DFT results

crystal; space group; functional; result; experiment
FeCoGa; P-3m1; DFT (r2SCAN); "ρ_calc 8.54 g/cm^3; decomposition energy ΔEd (compound minus competing phases) 75 meV atom⁻¹; cohesive energy per atom 4.21 eV/atom; DOS at the Fermi level 0.44 per eV per atom"; -
TcPd5; C2/m; DFT (r2SCAN); compression modulus 184 GPa; -
VCr3Ni3; P21/m; DFT (r2SCAN); mean atomic volume 12 Å³ per atom; -
BaGa2As2; P21/c; the learned potential PET-MAD, at its own relaxed structure and not DFT's; "MLIP-relaxed volume 25.88 Å³ per atom; formation energy from a machine learning potential at its own optimized geometries -0.808 eV/atom; energy relative to competing phases from a machine-learning potential at its own optimized geometries -21 meV atom⁻¹"; volume 25.62 Å³/atom (200 K, diffraction)